Calculated properties

- Zn3S2Se (P3m1), (11-20) surface, 3.9 Å film: PBE0@PBE computed band gap 4.57 eV
- YNbO4 (P21/c): LDA computed band gap 2.09 eV; vs experiment: YNbO4 (monoclinic fergusonite, C2/c): band gap = 4.56 eV (powder, 300 K, diffuse reflectance)